We ran MACE-MPA-0 (machine-learned potential) on rock salt TiB and found that its volume is 11.4 Å³ per atom. Measurements on TiB (Pnma) find a volume of 10.67 Å³/atom (diffraction).
We ran LAK on C15 CaAl$_2$ [#227] (at p = 1 GPa) and found that its volume is 20.8 Å³ per atom. When CaAl2 (Fd-3m) at ambient pressure is measured, the volume is 21.49 Å³/atom (diffraction).